DFT (r2SCAN) run on NaAlAsH [No. 186], P = 9 GPa finished: volume = 15.6 Å³/atom
DFT (r2SCAN) run on wurtzite ZnTe [P63mc] finished: volume = 28.6 Å³/atom [measured: volume = 27.59 Å³/atom (diffraction)]
PET-OMat-S (machine-learned potential) run on Hf2Ru3Sn [No. 164] finished: volume = 16.8 Å³/atom
OFR2 run on NiPtSb2 [No. 164] finished: volume = 18.7 Å³/atom
PET-MAD-S 1.6 (machine-learned potential) run on Be2Cd3SSe4 [No. 44] finished: volume = 22.9 Å³/atom
BLYP run on ScRhNiZn [No. 216] finished: volume = 15.2 Å³/atom
PET-MAD-S 1.6 (machine-learned potential) run on TaNb2Au6 [No. 166], P = 2 GPa finished: volume = 17.0 Å³/atom
DFT-PBEsol run on CuTaSn [No. 194] finished: volume = 16.5 Å³/atom
PET-OMAD-S (machine-learned potential) run on Sn2GeSi [No. 156], -0.75% equibiaxial strain in (11-20) finished: volume = 27.3 Å³/atom
hybrid DFT (HSE06) run on MgZn2SSe2 [No. 71] finished: volume = 18.5 Å³/atom
PET-OMat-S (machine-learned potential) run on SbAlF6 [No. 148] finished: volume = 15.0 Å³/atom
hybrid DFT (HSE06) run on TaMo2N [C2/m] finished: volume = 13.3 Å³/atom
HSE06+D3(BJ) run on LuSbI6 [No. 5], +1% equibiaxial strain in (001) finished: volume = 39.6 Å³/atom
PET-OMat-S (machine-learned potential) run on Mg4IrPtIn2 [No. 187] finished: volume = 19.8 Å³/atom
SG4 run on Rb2LiIrCl6 [No. 87] finished: volume = 24.0 Å³/atom
DFT (r2SCAN) run on LaY3Ni4 [No. 8] finished: volume = 20.6 Å³/atom
DFT (r2SCAN) run on Zn3SSeTe [No. 8] finished: volume = 23.4 Å³/atom
MACE-MPA-0 (machine-learned potential) run on Fe5Rh [No. 12] finished: volume = 12.5 Å³/atom
DFT-PBEsol run on Cd2HgSe3 [Cc], +0.75% biaxial strain in the (001) plane finished: volume = 28.6 Å³/atom
PET-OMAD-S (machine-learned potential) run on LiVF6 [C2/m], -2.4% uniaxial strain along [001] finished: volume = 13.0 Å³/atom
hybrid DFT (HSE06) run on BaSrAu4Ag2Zn4 [No. 12], P = 3 GPa finished: volume = 20.9 Å³/atom
r2SCAN+D3(BJ) run on tin sesquioxide [No. 12] finished: volume = 15.8 Å³/atom
DFT (r2SCAN) run on wolframite-type gallium niobate finished: volume = 10.6 Å³/atom [measured: GaNbO4 (C2): volume = 12.59 Å³/atom (diffraction)]
DFT (r2SCAN) run on ZrNi2Ge [No. 194] finished: volume = 14.2 Å³/atom